Calculated properties

[r2SCAN] BiTa7O19 in P-6c2, #188: cell volume per atom = 12.5 A^3/atom; vs experimental value: volume = 12.43 Å³/atom (diffraction)
[r2SCAN] Zn2TeO5 in C2/c, #15: cell volume per atom = 11.2 A^3/atom